Computed values

HSE06 gives NaInSnF$_6$ (space group P312) a lattice constant a of 5.849 Å, a c-axis lattice parameter of 5.775 Å, a mass per unit volume of 3.596 g/cm3, a mean NN distance of 2.111 Å, a smallest first-neighbour distance of sodium of 2.333 Å and a maximum first-shell bond length around sodium of 2.333 Å. r2SCAN gives Pb$_5$SnS$_5$Se (space group P3m1) (ε$_{biax}$ = +1.2% in the (0001) plane) a lattice constant a of 4.279 Å, a c-axis lattice parameter of 20.48 Å, a mass per unit volume of 7.128 g/cm3, a mean NN distance of 2.983 Å, a smallest first-neighbour distance of selenium of 3.026 Å and a maximum first-shell bond length around selenium of 3.069 Å. HSE06 predicts that SrMgS2O8 (space group R-3) (+1.5% biaxial strain in the (0001) plane) has a lattice constant a of 4.880 Å, a c-axis lattice parameter of 21.29 Å, a mass per unit volume of 3.449 g/cm3, a mean NN distance of 1.639 Å, a smallest first-neighbour distance of oxygen of 1.472 Å and a maximum first-shell bond length around oxygen of 1.478 Å. r2SCAN predicts that SiN2 (space group Pa-3) (-2% uniaxial strain along [111]) has a lattice constant a of 4.416 Å, a mass per unit volume of 4.328 g/cm3, a mean NN distance of 1.603 Å, a smallest first-neighbour distance of nitrogen of 1.461 Å, a maximum first-shell bond length around nitrogen of 1.469 Å and a mean strain normal to the load axis of 0.185 %. In the lab, unstrained SiN2 (Pa-3) shows a = 4.437 Å. r2SCAN predicts that TiTaC (space group P2$_1$/m) has a lattice constant a of 4.921 Å, a b lattice parameter of 3.068 Å, a c-axis lattice parameter of 5.357 Å, a mass per unit volume of 9.893 g/cm3, a mean NN distance of 2.143 Å and a conventional unit cell angle β of 91.53 deg. r²SCAN+D3(BJ) gives skippenite (Bi2Se2Te) (space group R-3m) (+1.5% biaxial strain in the (0001) plane) a lattice constant a of 4.296 Å, a c-axis lattice parameter of 29.30 Å, a mass per unit volume of 7.483 g/cm3, a mean NN distance of 2.955 Å, a smallest first-neighbour distance of bismuth of 2.882 Å and a maximum first-shell bond length around bismuth of 3.245 Å. As measured, unstrained Bi2Se2Te (skippenite, R-3m) has a = 4.183, c = 29.12 Å and a density of 7.94 g/cm³ (calculated from X-ray cell). r2SCAN gives Ta3NbW2 (space group P4/mmm) a lattice constant a of 3.240 Å, a c-axis lattice parameter of 9.837 Å, a mass per unit volume of 16.14 g/cm3 and a mean NN distance of 2.796 Å. r2SCAN predicts that LaNiSb$_2$ (space group P4/nmm) (ε$_{biax}$ = +0.5% in the (110) plane) has a lattice constant a of 4.425 Å, a c-axis lattice parameter of 10.13 Å, a mass per unit volume of 7.385 g/cm3, a mean NN distance of 2.875 Å, a smallest first-neighbour distance of lanthanum of 3.305 Å and a maximum first-shell bond length around lanthanum of 3.703 Å.